Hg5S3Se2 (Cm, monoclinic), uniaxial strain ε = +2.4% along [010] by Stillinger-Weber (force field) → volume 26.5 Å³ per atom
Nb3Ru4Zn (R-3m, rhombohedral) by N12 → volume 15.0 Å³ per atom
C54 titanium digermanide (Fddd, orthorhombic) by SevenNet-0 (machine-learned potential) → volume 16.2 Å³ per atom; vs experimental value: volume 15.97 Å³/atom (diffraction)
MnCN2 (P63/mmc) by SevenNet-l3i5 (machine-learned potential) (remark: not the ground state) → volume 11.8 Å³ per atom
In3Al2N2As3 (R3m, rhombohedral) by r2SCAN → volume 20.6 Å³ per atom
MAX-phase Zr2InN by PBEsol → volume 17.1 Å³ per atom
Zr3Pt4Sb2As2 (I-42m, tetragonal) by MACE-MPA-0 (machine-learned potential) → volume 22.2 Å³ per atom
CsO2Cl (Cmcm) by PBEsol → volume 22.8 Å³ per atom
C8H12O4 (P-1), at 6 GPa by r²SCAN+D3(BJ)-ATM → volume 6.6 Å³ per atom; vs experimental value: C8H12O4 (P-1) at ambient pressure: volume 8.83 Å³/atom (296 K, diffraction)
Y2CuAgSe4 (C2/m, monoclinic), C2/m configuration, 100% heteroatomic pairs by HSE06 → volume 24.9 Å³ per atom
C3Si (Pmma, orthorhombic), (001) biaxial strain, ε = +3% by r²SCAN-L → volume 8.4 Å³ per atom
Nb4W5 (I4/mmm, tetragonal), uniaxial strain ε = +3.6% along [110] by HSE06 → volume 16.7 Å³ per atom
Kr (Im-3m) by rVV10 → volume 42.8 Å³ per atom
boron subphosphide (R-3m, rhombohedral) by PBEsol → volume 8.7 Å³ per atom
PdPt3Si4 (Pm, monoclinic) by PET-OMat-S (machine-learned potential) → volume 15.3 Å³ per atom
La4CoBi2 (P21/m, monoclinic) by r2SCAN → volume 32.2 Å³ per atom
C7H3F2Bi (P21/m) by HSE06+D3(BJ) → volume 13.1 Å³ per atom
Sb2CuCS2 (P3m1) by HSE06 → volume 19.0 Å³ per atom
Ga6AlAsSb6 (R3m, rhombohedral), (0001) biaxial strain, ε = -2% by r2SCAN → volume 27.2 Å³ per atom
AgCuBrI (P3m1) by PET-OMat-S (machine-learned potential) → volume 29.3 Å³ per atom
Ti8ZnC4 (I4/m, tetragonal) by GFN1-xTB (tight binding) → volume 12.5 Å³ per atom
Y6Ga2O (Fm-3m, cubic) by LAK → volume 24.8 Å³ per atom
Co4Ni (Immm, orthorhombic), (100) biaxial strain, ε = -1.6% by r2SCAN → volume 10.5 Å³ per atom
BaSr2Ca3O6 (C2, monoclinic) by HSE06 → volume 19.2 Å³ per atom